Calculated properties

Within DFT-HSE06, CaPdGa2Ge (I4mm) is found to have a single-crystal elastic constant C33 of 159.4 GPa, a single-crystal elastic constant C44 of 37.87 GPa, a Poisson's ratio from the Hill-averaged bulk and shear moduli of 0.295, an isotropic aggregate VP of 4.601 km/s, an aggregate shear-wave velocity VS of 2.479 km/s and a θD from elastic constants of 307.8 K. Within DFT-PBEsol, CaNiSiGe2 (No. 107) is found to have a single-crystal elastic constant C33 of 149.6 GPa, a single-crystal elastic constant C44 of 50.59 GPa, a free-carrier plasma energy averaged over all directions of 5.099 eV, an unscreened plasma energy in the basal plane of 5.414 eV, an intraband plasma frequency ωp (E ∥ c) of 4.402 eV and a (ρλ)_avg over directions of 14.13 10⁻¹⁶ Ω m². Within DFT-PBEsol, MgZnAl4O8 (R3m) is found to have a single-crystal elastic constant C33 of 373.7 GPa, a single-crystal elastic constant C44 of 90.91 GPa, a Poisson's ratio from the Hill-averaged bulk and shear moduli of 0.271, an isotropic aggregate VP of 9.104 km/s, an aggregate shear-wave velocity VS of 5.103 km/s and a θD from elastic constants of 800.5 K. Within DFT-HSE06, AlRuAs (No. 129) is found to have a single-crystal elastic constant C33 of 335.4 GPa, a single-crystal elastic constant C44 of 59.65 GPa, a Poisson's ratio from the Hill-averaged bulk and shear moduli of 0.273, an isotropic aggregate VP of 6.055 km/s, an aggregate shear-wave velocity VS of 3.381 km/s and a θD from elastic constants of 447.9 K. Within DFT-PBEsol, ordered Cs0.5Rb0.5CdAs (No. 99) is found to have a single-crystal elastic constant C33 of 25.95 GPa, a single-crystal elastic constant C44 of 9.68 GPa, a Poisson's ratio from the Hill-averaged bulk and shear moduli of 0.240, an isotropic aggregate VP of 2.734 km/s, an aggregate shear-wave velocity VS of 1.599 km/s and a θD from elastic constants of 170.2 K. Pt3Se8 (No. 148) was studied in DFT-HSE06, where its single-crystal elastic constant C33 equals 106.4 GPa, its single-crystal elastic constant C44 equals 43.41 GPa, its Poisson's ratio from the Hill-averaged bulk and shear moduli equals 0.291, its isotropic aggregate VP equals 3.790 km/s, its aggregate shear-wave velocity VS equals 2.057 km/s and its θD from elastic constants equals 248.8 K. Within DFT-PBEsol, FrScSe2 (P63/mmc) is found to have a single-crystal elastic constant C33 of 92.21 GPa, a single-crystal elastic constant C44 of 25.67 GPa, a Poisson's ratio from the Hill-averaged bulk and shear moduli of 0.253, an isotropic aggregate VP of 3.515 km/s, an aggregate shear-wave velocity VS of 2.021 km/s and a θD from elastic constants of 218.2 K. BaNiGe (No. 129) was studied in DFT-PBEsol, where its single-crystal elastic constant C33 equals 21.95 GPa, its single-crystal elastic constant C44 equals 7.17 GPa, its free-carrier plasma energy averaged over all directions equals 3.392 eV, its unscreened plasma energy in the basal plane equals 3.979 eV, its (ρλ)_avg over directions equals 19.27 10⁻¹⁶ Ω m² and its ρλ perpendicular to the c-axis equals 14.42 10⁻¹⁶ Ω m². VMoN2 (No. 149) was studied in DFT-PBEsol, where its single-crystal elastic constant C33 equals 853.5 GPa, its single-crystal elastic constant C44 equals 284.9 GPa, its Poisson's ratio from the Hill-averaged bulk and shear moduli equals 0.239, its isotropic aggregate VP equals 9.193 km/s, its aggregate shear-wave velocity VS equals 5.381 km/s and its θD from elastic constants equals 850.3 K. Within DFT-PBEsol, Ta2Ga (No. 194) is found to have a single-crystal elastic constant C33 of 403.1 GPa, a single-crystal elastic constant C44 of 43.77 GPa, a Poisson's ratio from the Hill-averaged bulk and shear moduli of 0.374, an isotropic aggregate VP of 4.282 km/s, an aggregate shear-wave velocity VS of 1.923 km/s and a θD from elastic constants of 253.9 K. Within DFT-PBEsol, BaMgPt2Si (I-4m2) is found to have a single-crystal elastic constant C33 of 117.9 GPa, a single-crystal elastic constant C44 of 35.23 GPa, a free-carrier plasma energy averaged over all directions of 4.639 eV, an unscreened plasma energy in the basal plane of 5.143 eV, an intraband plasma frequency ωp (E ∥ c) of 3.416 eV and a (ρλ)_avg over directions of 13.14 10⁻¹⁶ Ω m². TaNi2Al (P4/mmm) was studied in DFT-PBEsol, where its single-crystal elastic constant C33 equals 282.4 GPa, its single-crystal elastic constant C44 equals 133.4 GPa, its Poisson's ratio from the Hill-averaged bulk and shear moduli equals 0.319, its isotropic aggregate VP equals 5.411 km/s, its aggregate shear-wave velocity VS equals 2.792 km/s and its θD from elastic constants equals 398.4 K. As measured, TaNi2Al (Fm-3m) has a Debye temperature of 299 K (calorimetric, low-temperature specific heat).